Formula  Space group  Case  Theory  Remark  Volume [Å³/atom]  measured
NaBaTiBiO6  F-43m  under 12 GPa  MACE-MPA-0 (machine-learned potential)  -  12.8  -
La2CdPb  Amm2  -  PET-OMat-S (machine-learned potential)  -  33.3  -
Ge4SSeTe2  Pm  -  PET-MAD-S 1.6 (machine-learned potential)  -  25.8  -
InAlO3  R32  -  PBEsol  -  10.6  -
HfZrTi2S8  Pm  -3.6% biaxial strain in the (001) plane  PBEsol  -  17.6  -
CdTiSb2  P3m1  -  MACE-MPA-0 (machine-learned potential)  doubtful: it relaxed to a cell whose proportions differ from the given one's by over 8%  29.0  -
Ga2AlAs3  Imm2  -  rSCAN  -  22.8  -
Cd2B2O5  P-1  biaxial ε∥ = +0.5%, (010) plane  PET-OMAD-S (machine-learned potential)  -  11.7  unstrained Cd2B2O5 (P-1): volume = 11.68 Å³/atom (293 K, diffraction)
Cs3BiSbBr9  P3m1  +2.4% axial strain in the [1-100] direction  PET-OMAD-S (machine-learned potential)  -  37.8  -
LuGaO3  P63/mmc  biaxial ε∥ = -0.8%, (11-20) plane  PET-MAD-S 1.6 (machine-learned potential)  -  11.8  -
Ga2AlP2N  P3m1  biaxial ε∥ = -1%, (11-20) plane  MACE-MPA-0+D3(BJ) (machine-learned potential)  -  16.8  -
AgCu2Bi  F-43m  -  PBE  -  18.1  -
B2 CaCd  Pm-3m  -  r2SCAN  -  27.9  -
Bi2S3  R-3m  -  PBEsol+D3(BJ)  -  24.3  Bi2S3 (Pnma): volume = 24.91 Å³/atom (diffraction)
Rh3Al4  I4/mmm  -  PBE  -  15.0  -
Ga3P2As  Imm2  -  LDA  -  20.5  -